Computed values

[PBEsol] tetragonal La₂MnSiO₆ in P4/mmm, tetragonal: density = 6.900 g/cm³, mean distance to the nearest neighbour = 1.981 Å, lattice constant a = 3.744 Å, lattice constant c = 7.844 Å, mean distance from the Mn site to its 4 nearest neighbours = 1.872 Å
[PET-MAD-S 1.6 (machine-learned potential)] tetragonal Sr₂TiNbO₆ in P4/mmm, tetragonal, +1.6% uniaxial deformation along [110]: energy relative to the unstrained cell = 2.401 meV/atom, uniaxial stress, positive in tension = 3.799 GPa
[MACE-MPA-0 (machine-learned potential)] rhombohedral SnGe in R3m, rhombohedral, biaxially strained by +1.6% in the (0001) plane: energy relative to the unstrained cell = 3.291 meV/atom, mean in-plane stress, positive in tension = 1.087 GPa
[PBE] trigonal CdSnMoO₆ in P312, trigonal: energy of formation = -1.53 eV per atom
[PBE] orthorhombic V₅Pd₉As₇ in Amm2, orthorhombic: net moment = 0.33 μB per atom
[PBE+D3(BJ)] monoclinic In₄Ga₄SSe₇ in Pm, monoclinic, -2.4% uniaxial deformation along [010]: mean electron mass = 0.11 electron masses
[PBE] GeSiO4 in P21, on the lattice of SnSiO4: calculated band gap = 4.13 eV
[SevenNet-0 (machine-learned potential)] CoIrTi2CuAl5 in Pm: volume = 14.3 Å³ per atom
[r2SCAN] rock salt RbH in Fm3̄m, cubic, biaxially strained by +0.75% in the (001) plane: hole mass (harmonic mean over directions) = 0.937 m_e
[HSE06@PBE] In3ClBr2 in P-6m2: calculated smallest direct gap = 1.454 eV
[PBEsol] tetragonal AgF₂ in P4₂/mnm, tetragonal (remark: doubtful: it includes the strain energy of another functional's geometry): energy relative to the Pbca structure = 12.53 meV/atom
[PBE] Mo₄Se₇S, sheet, biaxially strained in plane by -1%: mean electron mass = 0.89 electron masses
[BLYP] SnSSe, sheet (remark: doubtful): ionization potential = 5.74 eV
[r2SCAN] tetragonal Ca₂BiTaO₆ in I4/m, tetragonal: hole mass (harmonic mean over directions) = 0.490 m_e
[PW91] cubic ZrW₂ in Fd3̄m, cubic, -1.2% uniaxial deformation along [111]: volume = 18.7 Å³ per atom [experiment: unstrained ZrW2 (Fd-3m): volume 18.51 Å³/atom (diffraction)]
[LDA] hexagonal HgZnS₂ in P6̄m2, hexagonal: lowest optical phonon at the zone centre (negative if imaginary) = -170.0 cm⁻¹